First-principles data

crystal	space group	case	functional	calculated VBM–CBM gap [eV]	experiment
rhombohedral Ni₂PtSi₄	R-3m, no. 166	under an applied pressure of 9 GPa	mBEEF	0.0	-
cubic Sc₄P₃N	Pm-3m, no. 221	-	DFT (PBEsol)	0.0	-
orthorhombic Zn₃MgO₄	Cmmm, no. 65	-	r2SCAN meta-GGA	2.0	Zn3MgO4 (alloy, P63mc): band gap 3.83 eV (film, optical absorption)
monoclinic TiZrGeSi₃	C2, no. 5	-	MS2	0.0	-
CoCrN2	P63mc	on the lattice of CoMoN2	PBEsol+SOC	0.0	-
cubic TaGe	P2₁3, no. 198	-	r2SCAN-L	0.0	-
orthorhombic SiGeS₂Se₂	Imma, no. 74	-	SCAN	1.4	-
orthorhombic In₃GaP₃Bi	Pmm2, no. 25	-	HSE06 hybrid DFT	0.0	-
orthorhombic WRuO₅	Amm2, no. 38	-	r2SCAN meta-GGA	0.0	-
triclinic SnRbK₃GeAs₄	P1, no. 1	-	HSE06 hybrid DFT	1.6	-
Cs2LiInF6	P-3m1	+2.25% shear strain between [11-20] and [0001]	HSE06 hybrid DFT	7.7	-
V2MoO8	Cmm2	-	CAM-B3LYP	5.2	-
trigonal bismuth sulfoiodide (BiSI)	P3m1, no. 156	-	RS-DDH+SOC	1.5	BiSI (Pnma): band gap 1.59 eV
trigonal SnGeSiO₆	P312, no. 149	-	GW (G0W0 from PBEsol)	4.5	-
hexagonal KBrF₂	P6₃/mmc, no. 194	-	DFT-LDA	2.4	-
rhombohedral Al₂PAs	R3m, no. 160	-	HSE06 hybrid DFT	2.1	-